alpha-LiIO3
functional: r2SCAN+rVV10
formation energy: -1.05 eV per atom
experiment: formation enthalpy = -120.31 kcal/mol, or -1.0434 eV/atom (298 K)

ScCo2 (space group Fd-3m)
functional: LDA
formation energy: -0.44 eV per atom
experiment: formation enthalpy = -97.5 kJ/mol (give or take 0.022, by direct synthesis calorimetry)

Cs2Hg6S7 (space group P42nm)
functional: r2SCAN, corrected for spin-orbit coupling
formation energy: -0.55 eV per atom

UAs2 (space group P4/nmm)
functional: MACE-MPA-0 (a learned potential that was trained on PBE), at its own relaxed structure and not DFT's
formation energy: -0.65 eV per atom
experiment: formation enthalpy = -251 kJ/mol (298 K)

α-AgGaO2
functional: vdW-DF-cx
formation energy: -1.32 eV per atom

cubic Laves phase LaIr2
functional: MACE-MPA-0 (a learned potential that was trained on PBE), at its own relaxed structure and not DFT's
formation energy: -0.72 eV per atom

rhombohedral BiI3
functional: r2SCAN, corrected for spin-orbit coupling
formation energy: -0.45 eV per atom
experiment: formation enthalpy = -151 kJ/mol (298 K)

Ba2V4Te3O18 (space group C2/c)
functional: SCAN
formation energy: -2.29 eV per atom

Os2Si3 (space group Pbcn)
functional: MACE-MPA-0 (a learned potential that was trained on PBE), at its own relaxed structure and not DFT's
formation energy: -0.43 eV per atom
experiment: formation enthalpy = -49.5 kcal/mol (298 K)

σ-Ta2Al (space group P42/mnm)
functional: r2SCAN, corrected for spin-orbit coupling
formation energy: -0.31 eV per atom
experiment: formation enthalpy = -34.2 kJ/mol (298 K, Knudsen effusion mass spectrometry)

chalcopyrite AgGaTe2
functional: AM05
formation energy: -0.25 eV per atom
experiment: formation enthalpy = -140.2 kJ/mol

cubic ZrC
functional: r2SCAN-L
formation energy: -0.97 eV per atom
experiment: formation enthalpy = -207.1 kJ/mol, or -1.073 eV/atom (298 K)